DFT results

With PET-MAD-S 1.6+D3(BJ) (machine-learned potential), we obtain for monoclinic InSe (C2/m) (+1.2% biaxial strain in the (001) plane) a lowest zone-center optical phonon frequency (negative if imaginary) of 57.82 cm-1.

With DFT (PBEsol), we obtain for Al3As2Sb (P3m1) (remark: without LO-TO splitting) a maximum zone-center phonon frequency (no LO-TO splitting) of 368 cm-1.

With HSE06@PBE, we obtain for PbSnF4 (C2221, orthorhombic) a calculated band gap of 4.13 eV. Experimentally, PbSnF4 (fluorite, Fm-3m) has a band gap of 3.5 eV (quenched to room temperature).

With DFT (PBEsol), we obtain for SiSn (Cm) (+1.5% biaxial strain in the (001) plane) (remark: doubtful: the average over energy may be far from the value at the Fermi level itself, and can even change the other way) a D(E) averaged from about 0.2 eV below to about 0.2 eV above E_F of 0.077 states/eV per atom.

With EAM (force field), we obtain for CoNiAl2 (P4/mmm, tetragonal) (biaxially strained by +1.2% in the (100) plane) a lowest zone-center optical phonon frequency (negative if imaginary) of 166.3 cm-1.

Calculations on Ca2Cd6SiGe (P4mm, tetragonal) (uniaxially strained by -2.4% along [001]) with DFT (PBEsol) yield a cell volume per atom of 22.8 Å³/atom.

Calculations on Ag2TaNbO6 (R-3) with DFT (PBEsol) yield a calculated band gap of 1.41 eV.

Calculations on Mo2S3Se (P-3m1, trigonal) with HSE06@PBE yield a calculated minimum direct band gap of 2.064 eV.

With r2SCAN meta-GGA, we obtain for GeSiN2 (P3m1, trigonal) a hole eff. mass (directional harmonic avg.) of 0.529 m_e.

With DFT (PBEsol), we obtain for Co2RuSi (Fm-3m, cubic) (fixed Co2FeSi cell) a D(E) averaged from about 0.2 eV below to about 0.2 eV above E_F of 1.396 states/eV per atom, a mean Fermi speed of 2.038 10⁵ m/s, a spin polarization near the Fermi level of -55.93 % and a largest on-site spin moment of 1.258 μ_B.

Calculations on Co6Hg3Al2 (P63/mcm, hexagonal) with DFT (PBE) yield a cell volume per atom of 15.0 Å³/atom.

Calculations on Ga3Al3P5As (Pmm2) with GFN1-xTB (tight binding) yield a cell volume per atom of 22.0 Å³/atom.

Calculations on BaPtSb (P-6m2, hexagonal) with DFT (PBE) yield a cell volume per atom of 30.4 Å³/atom.

Calculations on AlB3N4 (Imm2, orthorhombic) (6 GPa) with r2SCAN+D3(BJ) yield a cell volume per atom of 8.8 Å³/atom.

Calculations on Na2TaNbO6 (R3, rhombohedral) (uniaxially strained by -0.75% along [0001]) with SevenNet-l3i5 (machine-learned potential) yield a cell volume per atom of 12.4 Å³/atom.

Calculations on fluorite HfO2 (8 GPa) with DFT (PBE) yield a calculated band gap of 3.88 eV. Experimentally, HfO2 (phase not stated) at ambient pressure has a band gap of 6.0 eV.

With SCAN, we obtain for YInN2 (R-3m) a hole eff. mass (directional harmonic avg.) of 0.630 m_e.

With DFT (PBE), we obtain for HfTiO4 (P-421m) a calculated minimum direct band gap of 2.409 eV.

With MACE-MPA-0+D3(BJ) (machine-learned potential), we obtain for Ba2SrTi3O9 (P3m1) a formation enthalpy of -3.34 eV/atom.

With DFT (PBE), we obtain for Rb4MnBi2 (C2221, orthorhombic) a formation enthalpy of -0.12 eV/atom.

Calculations on Ga (Cmce, orthorhombic) (uniaxially strained by +0.8% along [010]) with DFT (PBEsol) yield a cell volume per atom of 19.5 Å³/atom. Experiment gives unstrained Ga (Cmce) a volume of 19.59 Å³/atom (diffraction).

With SevenNet-l3i5 (machine-learned potential), we obtain for Pb2TiTaO6 (P4/mmm, tetragonal) (uniaxially strained by +0.5% along [100]) a total energy per atom referenced to zero strain of 0.255 meV/atom and a σ (uniaxial, tension positive) of 1.230 GPa.

Calculations on AlInP2 (P3m1, trigonal) with DFT-LDA yield a calculated band gap of 0.00 eV. Experimentally, Al0.5In0.5P (alloy, F-43m) has a smallest direct gap of 2.69 eV (film, 5 K).

Calculations on In4TeSeS2 (Pm, monoclinic) (-2.25% biaxial strain in (001), no Poisson relaxation) with HSE06@PBE yield a calculated minimum direct band gap of 1.802 eV.

Calculations on Cd3Zn3SSe5 (P3m1, trigonal) with MACE-MPA-0+D3(BJ) (machine-learned potential) yield a B_0 of 56 GPa.

With DFT (PBEsol), we obtain for HfTi2NbSi8 (Amm2, orthorhombic) a unit-cell parameter a of 7.181 angstrom, a b-axis lattice constant of 3.548 angstrom, a lattice constant c of 13.73 angstrom, a mass density of 5.617 g/cm³, a mean NN distance of 2.509 angstrom and a shortest Hf–X distance (X in the first shell) of 2.653 angstrom.

With PBE0, we obtain for SnSiC2 (P3m1, trigonal) (fixed PbSiC2 cell) a calculated band gap of 2.65 eV.

With SevenNet-0 (machine-learned potential), we obtain for Cu2CdO4 (Fd-3m, cubic) a formation enthalpy of -0.59 eV/atom.

With WC, we obtain for YSc3In2N6 (Cm, monoclinic) (uniaxially strained by -0.75% along [100]) a calculated minimum direct band gap of 0.951 eV.

Calculations on CrMnO4 (P21/m, monoclinic) (uniaxially strained by +1.6% along [001]) with DFT (PBEsol) yield a net magnetization of 0.83 μB per atom. When unstrained Mn0.5Cr0.5O2 (alloy, orthorhombically distorted rutile, CaCl2 type, Pnnm) is measured, the saturation moment per atom is 0.107 μB.

With DFT (PBEsol), we obtain for HfTiVN3 (P-3m1, trigonal) (P-3m1 ordering, 0% unlike pairs) a formation enthalpy of -1.67 eV/atom.

Calculations on SnGeSi4 (P3m1, trigonal) (uniaxial [1-100] strain of +1.5%, laterally clamped) with MACE-MPA-0 (machine-learned potential) (remark: without LO-TO splitting) yield a maximum zone-center phonon frequency (no LO-TO splitting) of 390 cm-1.